crystal & symmetry & case & observed & method & remark & result \\
\hline
ordered Ta$_{0.6}$Nb$_{0.4}$C & R$\bar{3}$m & - & - & PET-OMat-S (machine-learned potential) & - & lowest zone-centre optic mode frequency (negative when imaginary) 77.81 cm^-1 \\
C6 Cr1 Ta5 & C2/m & - & - & PET-OMat-S (machine-learned potential) & - & formation energy -0.48 eV atom⁻¹ \\
Ge1 Hf1 N4 Sn2 & Cm & uniaxially strained by +2.25% along [100] & - & PBE & - & mean atomic volume 16.0 Å^3/atom \\
Ti2SiGe & Pmmm & +1.6% uniaxial strain along [100], other dimensions held & - & PBEsol & - & N(E) within ~0.2 eV of E$_{F}$ 0.591 states/eV per atom; energy difference ΔE with respect to the unstrained lattice 2.391 meV/atom; uniaxial stress (tension positive) 3.251 GPa \\
Bi3Sb3SeS2Te6 & - & sheet, +0.8% biaxial strain in its plane & - & PBEsol & doubtful & conduction band minimum below the vacuum level 4.29 eV \\
Mn1 O6 Pb1 Ti2 & P4/mmm & - & - & PBE+U & - & calculated E$_{gap}$ 2.28 eV \\
InN & F-43m & +3% biaxial strain in the (111) plane & InN (F-43m): highest zone-centre phonon = 457 cm⁻¹ (film, Raman scattering) & PET-MAD-S 1.6 (machine-learned potential) & without LO-TO splitting & top zone-centre optical mode 443 cm^-1 \\
ordered InSb$_{0.25}$As$_{0.75}$ & P$\bar{4}$3m & (001)-plane biaxial strain: +2% & - & PBEsol & - & mean atomic volume 30.0 Å^3/atom \\